Calculated properties

Compound  Symmetry  System  experiment  Functional  Remark  Theoretical band gap [eV]
NiCN2  Cmcm  -  -  LDA  -  0.00
V3GeO8  Immm  -  -  HSE06  doubtful  2.02
NbS2  R-3m  +2.4% biaxial strain in the (0001) plane  unstrained NbS2 (phase not stated): band gap = 0 eV (a metal, no gap)  PBEsol+DMFT  -  0.00
F6PtTl2  No. 164  -  -  r²SCAN  -  2.64
BrCl3Cs3Cu2I  No. 119  -  -  B1WC  -  2.16
Au4In3Sn3  No. 156  -  -  HSE06  -  0.00
LaO6PtSb  No. 149  biaxially strained by -2.4% in the (10-10) plane  -  HSE06  -  4.22
C2H7ClN4O5  P21/c  at 6 GPa  -  DD-RSH-CAM  -  8.85
Li6PO5Cl  F-43m  -  -  mTASK  -  9.37
GeLi2MnSe4  No. 121  up-up-down magnetic order  -  PBEsol+U  -  1.39
LaSSe2Yb  No. 36  uniaxial strain ε = +0.75% along [010]  -  PBEsol  4f levels left out  0.43
FeHf3Rh2  No. 123  biaxially strained by +2.4% in the (001) plane  -  WC  -  0.00
Ti3MoCN  Amm2  -  -  vdW-DF2  -  0.00
C2TaV2  No. 166  -  -  r2SCAN+rVV10  -  0.00
ordered Zr0.5Ti0.5O2  No. 119  -  Zr0.5Ti0.5O2 (alloy, Pbcn): band gap = 3.65 eV (diffuse reflectance at room temperature)  DD-PBE0  -  3.86
Pd8SbP2  C2/m  +0.75% biaxial strain in the (100) plane  -  PBEsol  -  0.00